crystal; space group; case; functional; remark; result; expt.
Ga₃AlIn₄S₄Se₄; Pm; -; r²SCAN+D4; doubtful: it includes the strain energy of another functional's geometry; energy of mixing from InGaSSe and InAlSSe in the Pm structure -5.763 meV/atom; -
Ru2Rh; C2/m; (001) surface, 6.1 Å film; DFT-PBEsol; -; density of states within about 0.2 eV of the Fermi level 1.408 states/eV per atom; -
VPt2Se6; C2/m; sheet, 1 layer; PBE+D3(BJ); -; energy of formation -0.25 eV per atom; -
Sn₃MgO₄; Pmm2; isolated sheet, 2 layers; DFT (LDA); -; cleavage energy 0.45 J/m²; -
CuNaAs; P6₃/mmc; -; DFT-r2SCAN; -; calculated band gap 0.00 eV; -
Al (aluminum); I4/mmm; -; DFT-r2SCAN; -; density of states within about 0.4 eV of the Fermi level 0.355 states/eV per atom; -
normal spinel nickel aluminate; -; -; DFT-PBEsol; -; lattice constant a 8.070 Å; a = 8.046 Å (spinel, X-ray diffraction)
rhombohedral chromium(III) chloride; -; -; rVV10; -; volume 22.3 Å³ per atom; CrCl3 (P3212): volume 22.60 Å³/atom (diffraction)
BiSbSeTe2; -; Pb substituting for Bi in a sheet, 1 in 4; DFT-r2SCAN; -; work function 5.46 eV; -
GaTe; R3m; sheet, 2 layers; PBE+D3(BJ); -; cleavage energy 0.33 J/m²; -
LiSiNO; Pca21; neutral Li-on-Si antisite, 32-atom cell; DFT-PBE; -; "calculated widest gap near the Fermi level 4.722 eV; calculated gap between filled and empty levels 0.156 eV"; -
ordered Sn₀.₅Si₀.₅O₂; P4̄2₁m; Ti_Sn, 1 in 4; WC; doubtful: it includes the strain energy of another functional's geometry; substitution energy -5.02 eV; -